Calculated properties

vdW-DF-cx gives TaPtSe4 [P2/m] a volume of 22.3 Å³ per atom.

PET-OMAD-S (machine-learned potential) predicts that Zr3TiN4 [Pmmm] (+0.8% biaxial strain in the (010) plane) has a volume of 11.4 Å³ per atom.

DFT-LDA gives GaInAsSb [P3m1, No. 156] (under +3% shear between [0001] and [11̄00]) a lowest optical phonon at the zone centre (negative if imaginary) of 38.87 cm⁻¹.

PET-OMAD-S+D3(BJ) (machine-learned potential) gives AlSc₅N₆ [C2/m, No. 12] (uniaxial strain ∥ [100]: +2.25%) a volume of 10.6 Å³ per atom.

DFT (PBEsol) predicts that V₂Ti₃ZrN₆ [Pmm2, No. 25] (biaxially strained by -0.8% in the (001) plane) has a lattice constant a of 2.967 Å, a lattice constant b of 4.211 Å, a lattice constant c of 9.021 Å, a density of 6.199 g/cm³, a mean distance to the nearest neighbour of 2.071 Å and a shortest distance from N to its first shell of neighbours of 2.021 Å.

SevenNet-l3i5+D3(BJ) (machine-learned potential) predicts that AgLaOTe [P3m1, No. 156] has a formation energy of -1.53 eV per atom.

HSE06@PBE gives PbB2GeO6 [R-3] (+3% biaxial strain in the (0001) plane, other dimensions held) a calculated band gap of 4.90 eV.

r2SCAN meta-GGA gives cubic NiGdSb a volume of 21.6 Å³ per atom.

DFT (PBEsol) predicts that ordered TiGe₀.₂₅Si₁.₇₅ [C2, No. 5] (uniaxial strain ∥ [001]: +3%) has a longest distance from Si to its first shell of neighbours of 3.258 Å and a mean transverse strain of -0.408 %.

HSE06 hybrid DFT predicts that B1 AlN (+1.6% (111) biaxial strain, out-of-plane dimension fixed) has a calculated smallest direct gap of 6.718 eV. Experimentally, AlN (F-43m) has a smallest direct gap of 5.93 eV (film, spectroscopic ellipsometry).

DFT (PBE) gives CoMn [P4/mmm, No. 123] (biaxially strained by -3% in the (110) plane) (remark: doubtful: it includes the strain energy of another functional's geometry) an energy relative to the unstrained cell of 56.46 meV/atom.

DFT (PBEsol) gives PbTi₂C [P6₃/mmc, No. 194] (biaxially strained by +0.75% in the (0001) plane) a volume of 15.4 Å³ per atom.

PBE+D3(BJ) predicts that InAgSSe [P3m1, No. 156] (with the lattice vectors of AuInSSe) has a mean Fermi velocity of 2.759 10⁵ m/s.

DFT-LDA predicts that rutile SnO2 [P42/mnm] (+1.5% biaxial strain in the (001) plane, other dimensions held) has an electron effective mass of 0.14 electron masses. Measurements on unstrained SnO2 (P42/mnm) find an electron mass of 0.3 m_e (density-of-states).

DFT (PBE) predicts that WTiCN [R3m, No. 160] has a density of states within about 0.2 eV of the Fermi level of 0.336 states/eV per atom and a mean Fermi velocity of 6.120 10⁵ m/s.

r2SCAN meta-GGA gives MnCdTe₂ [I4̄2d, No. 122] a magnetic moment of 0.00 μB per atom.